Calculated properties

crystal & symmetry & theory & result & measured \\
\hline
Ni$_3$Zr$_2$P$_3$ & Pnma & DFT-PBEsol & Eliashberg coupling constant λ 0.35; partial λ of the lowest three phonon branches relative to λ$_{tot}$ 5 %; superconducting transition temperature 0.13 K; superconducting critical temperature T$_c$ (anisotropic calculation) 0.16 K; McMillan superconducting critical temperature 0.15 K; superconducting transition temperature from the Allen–Dynes formula 0.15 K & - \\
IrNdGe & Pnma & DFT-r2SCAN & Eliashberg coupling constant λ 0.63; partial λ of the lowest three phonon branches relative to λ$_{tot}$ 23 %; superconducting transition temperature neglecting 4f magnetic moments 2.0 K; anisotropic-gap critical temperature with the 4f electrons treated as non-magnetic 2.1 K; superconducting transition temperature from the McMillan equation without 4f moments 2.2 K; superconducting transition temperature from the Allen–Dynes equation without 4f moments 2.3 K & - \\
L12 Rh$_3$Zr & - & DFT-r2SCAN & Eliashberg coupling constant λ 0.43; partial λ of the lowest three phonon branches relative to λ$_{tot}$ 25 %; superconducting transition temperature 0.63 K; superconducting critical temperature T$_c$ (anisotropic calculation) 0.61 K; McMillan superconducting critical temperature 0.69 K; superconducting transition temperature from the Allen–Dynes formula 0.70 K & - \\
PtBaSb & P$\bar{6}$m2 & DFT-r2SCAN & Eliashberg coupling constant λ 0.67; partial λ of the lowest three phonon branches relative to λ$_{tot}$ 66 %; superconducting transition temperature 1.8 K; superconducting critical temperature T$_c$ (anisotropic calculation) 1.9 K; McMillan superconducting critical temperature 2.0 K; superconducting transition temperature from the Allen–Dynes formula 2.1 K & superconducting temperature = 1.64 K (by heat capacity, on single crystals) \\
Rh$_6$MgP$_4$ & P$\bar{6}$m2 & DFT-r2SCAN & Eliashberg coupling constant λ 0.51; partial λ of the lowest three phonon branches relative to λ$_{tot}$ 25 %; superconducting transition temperature 1.2 K; superconducting critical temperature T$_c$ (anisotropic calculation) 1.0 K; McMillan superconducting critical temperature 1.4 K; superconducting transition temperature from the Allen–Dynes formula 1.4 K & - \\
Heusler InAu$_2$Sc & - & DFT-r2SCAN & Eliashberg coupling constant λ 0.67; partial λ of the lowest three phonon branches relative to λ$_{tot}$ 60 %; superconducting transition temperature 1.4 K; superconducting critical temperature T$_c$ (anisotropic calculation) 1.6 K; McMillan superconducting critical temperature 1.7 K; superconducting transition temperature from the Allen–Dynes formula 1.7 K & InAu2Sc (CsCl type, Pm-3m): superconducting temperature = 3.02 K \\
Pd$_3$Te$_2$ & Cmcm & DFT-r2SCAN & Eliashberg coupling constant λ 0.74; partial λ of the lowest three phonon branches relative to λ$_{tot}$ 26 %; superconducting transition temperature 2.9 K; superconducting critical temperature T$_c$ (anisotropic calculation) 3.1 K; McMillan superconducting critical temperature 3.1 K; superconducting transition temperature from the Allen–Dynes formula 3.3 K & - \\
AgCu$_7$ & Fm$\bar{3}$m & DFT-r2SCAN & Eliashberg coupling constant λ 0.14; partial λ of the lowest three phonon branches relative to λ$_{tot}$ 16 %; superconducting transition temperature 0.00 K; superconducting critical temperature T$_c$ (anisotropic calculation) 0.00 K; γ (with electron-phonon mass enhancement) 6.1 mJ/(K² mol of formula units); DOS at E$_F$ summed over both spin channels 0.28 per eV per atom & - \\
FePd2 & I4/mmm & DFT-PBEsol & EPC constant λ for minority-spin electrons 0.44; λ$_{tr}$ (minority spin) 0.46 & - \\
BaZn2Sn2 & P4/nmm & DFT-r2SCAN & Eliashberg coupling constant λ 0.37; partial λ of the lowest three phonon branches relative to λ$_{tot}$ 22 %; superconducting transition temperature 0.00 K; superconducting critical temperature T$_c$ (anisotropic calculation) 0.00 K; γ (with electron-phonon mass enhancement) 3.8 mJ/(K² mol of formula units); DOS at E$_F$ summed over both spin channels 0.23 per eV per atom & - \\
Pd$_3$Zr$_3$Mg$_2$ & P6$_3$/mcm & DFT-r2SCAN & Eliashberg coupling constant λ 0.99; partial λ of the lowest three phonon branches relative to λ$_{tot}$ 15 %; superconducting transition temperature 8.2 K; superconducting critical temperature T$_c$ (anisotropic calculation) 9.8 K; McMillan superconducting critical temperature 8.3 K; superconducting transition temperature from the Allen–Dynes formula 8.7 K & - \\
PtCu3 & Pm-3m & PBEsol + spin-orbit coupling & Eliashberg coupling constant λ 0.17; partial λ of the lowest three phonon branches relative to λ$_{tot}$ 49 %; superconducting transition temperature 0.00 K; superconducting critical temperature T$_c$ (anisotropic calculation) 0.00 K; γ (with electron-phonon mass enhancement) 6.1 mJ/(K² mol of formula units); DOS at E$_F$ summed over both spin channels 0.55 per eV per atom & - \\